Simulation summary

Cd4ZnO5 (R3m), interstitial K by r2SCAN (remark: may include the filling of a band) → voltage on addition of one K atom 1.12 V
In2AgNa2 (R-3m), (11-23) surface plane by r2SCAN → electron work function 2.9 eV
NaMg4As3O12 (I-42d) by r2SCAN+rVV10 → enthalpy of formation -2.3 eV/atom
MoYN3 (C2/c), (2 2 -1) surface plane by r2SCAN → E_surf 1.3 J m-2
RhZn16Si15O48 (P1) by HSE06 → calculated bandgap 2.4 eV
CuTi2Sb3 (P-4m2) by r2SCAN+rVV10 (remark: with most of the surface rearranged) → elongation ratio of the Wulff shape 1.03, flatness of the Wulff polyhedron 1, area fraction of the dominant facet family in the Wulff shape 63 %, weighted surface energy of the Wulff shape 0.91 J m-2, formation energy E_f of 5 nm NPs -0.192 eV/atom, equilibrium crystal shape (ECS) sphericity Ψ 0.85
CALYO (Cmcm), (0 0 1) surface plane by r2SCAN (remark: may be polar) → E_surf 3.1 J m-2
AlAsO4 (Pbcn) by r2SCAN → atomic volume 9 Å³/atom [measured: AlAsO4 (P3121): volume 13.68 Å³/atom (diffraction)]
trititanium pentoxide (C2/m) by r2SCAN+rVV10 → atomic volume 11 Å³/atom [measured: volume 10.93 Å³/atom (diffraction)]
Tm2Cu2Hg (P4/mbm) by r2SCAN → modulus of rigidity 32 GPa, modulus of elasticity in tension 86 GPa
cubic perovskite potassium tantalate by the study of doping limits (r2SCAN, against HSE06's band edges) → n-type doping limit below the CBM -1.08 eV, p-type dopability limit above the valence band edge 0.93 eV
TaMoTe4 (Pmn21) by vdW-DF-cx → enthalpy of formation -0.3 eV/atom
Ba3InN (P4/mbm), (201) surface by r2SCAN → electron work function 2.5 eV
SnIn10S14 (Pm) by r2SCAN → atomic volume 24 Å³/atom
TaTi3C (C2/m) by r2SCAN → enthalpy of formation -0.4 eV/atom
Ir2Sr2Ge (C2/c) by r2SCAN → enthalpy of formation -0.6 eV/atom
InAsSe (Pnma) by the study of doping limits (r2SCAN+rVV10, against HSE06's band edges) → n-type doping limit below the CBM -0.09 eV, p-type dopability limit above the valence band edge -0.12 eV, minimum of the electron and hole doping limits -0.12 eV
GaOF (P41212), (1 0 1) surface plane by r2SCAN → E_vac − E_VBM 8.5 eV
GaMo4S8 (F-43m) by r2SCAN → calculated bandgap 0.2 eV
SnCu2Y2 (Cmmm) by r2SCAN → calculated bandgap 0.0 eV
ZnCd2Te2Se (Cmc21) by HSE06 → magnetic moment per atom 0.0 μ_B/atom
V8In7PdO32 (P-1) by HSE06 → enthalpy of formation -2.0 eV/atom
KLa20Ag3S32 (I-4) by r2SCANh → magnetic moment per atom 0.0 μ_B/atom
Co2SbSe (P-6m2), (10-11) surface, another cut by r2SCAN+rVV10 → E_surf 1.1 J m-2